DFT results

According to DFT-r2SCAN, Ta2Ag2C (space group R-3m) has a bulk modulus of 160 GPa.

At the DFT-r2SCAN level, Ag3PO4 (space group P-43n) (+2.25% biaxial strain parallel to (001), zero out-of-plane strain) shows a median energy of the optical transitions of 7.988 eV, an energy relative to the unstrained cell of 7.150 meV/atom and a mean in-plane stress, positive in tension of 3.943 GPa.

At the DFT-HSE06 level, Cs4WO5 (space group I4) shows a theoretical smallest direct gap of 4.216 eV.

According to DFT-r2SCAN, ZrSn5Ga2O2 (space group Amm2) has a volume of 21 Å³ per atom.

At the DFT-r2SCAN level, Ag2SiS3 (space group P21/c) shows a hole mass (harmonic mean over directions) of 1.681 m_e.

In the lab, CO2 (Pa-3) shows a volume of 14.82 Å³/atom (150 K, diffraction). According to SevenNet-0+D3(BJ) (machine-learned potential), CO2 (space group Pbcn) has a volume of 15 Å³ per atom.

As measured, VGe2 (C40 (CrSi2 type), P6222) has a = 4.806, c = 6.634 Å (metastable, synthesized at high pressure, X-ray powder diffraction). According to DFT-r2SCAN, VGe2 (space group P6222) (+1.2% biaxial strain in the (11-20) plane) has a lattice constant c of 6.642 Å, a density of 7.398 g/cm³, a mean distance to the nearest neighbour of 2.606 Å, a shortest distance from V to its first shell of neighbours of 2.612 Å, a longest distance from V to its first shell of neighbours of 2.806 Å and a strain normal to the (11-20) plane of -0.545 %.

According to DFT-r2SCAN, IrAl2 (space group Fm-3m) (uniaxial strain ε = -2% along [111]) has a lattice constant a of 5.839 Å, a density of 8.219 g/cm³, a mean distance to the nearest neighbour of 2.509 Å, a shortest distance from Al to its first shell of neighbours of 2.509 Å, a longest distance from Al to its first shell of neighbours of 2.535 Å and a mean transverse strain of 0.685 %.

According to DFT-r2SCAN, CrInF6 (space group R-3) has a magnetic moment of 0.4 μB per atom.

At the HSE06+D3 level, C2H4O2SSe (space group Pc) (uniaxial strain ε = -3% along [010]) shows an electron effective mass of 1.12 electron masses.

In experiments on YTaO4 (P2/c), the optical gap is 5.1 eV (at an unstated temperature, from absorption and luminescence, on a powder). At the rev-vdW-DF2 level, M'-YTaO4 (space group P2/c) shows a theoretical band gap of 4.2 eV.

At the rMGGAC level, WSi (space group P2_13) (uniaxial strain ε = +3% along [111]) shows a density of states within about 0.2 eV of the Fermi level of 0.544 states/eV per atom.